How well do first-principles methods describe Sr2Cu2CoO2S2 (I4/mmm)?

Volume. Calculations give 15.74 Å³/atom with HSE06, 15.69 Å³/atom with r²SCAN, 16.77 Å³/atom with vdW-DF, 15.1 Å³/atom with HSEsol, 15.6 Å³/atom with optB88-vdW, 15.31 Å³/atom with r2SCAN+rVV10 and 14.9 Å³/atom with PBEsol. In the lab it is 15.68 Å³/atom (diffraction).

Lattice constant c. Calculations give 18.65 Å with PBEsol. Measurements give 17.716 Å (298 K, time-of-flight neutron powder diffraction).

Lattice constant a. Calculations give 3.792 Å with PBEsol. In the lab it is 3.991 Å (298 K, time-of-flight neutron powder diffraction).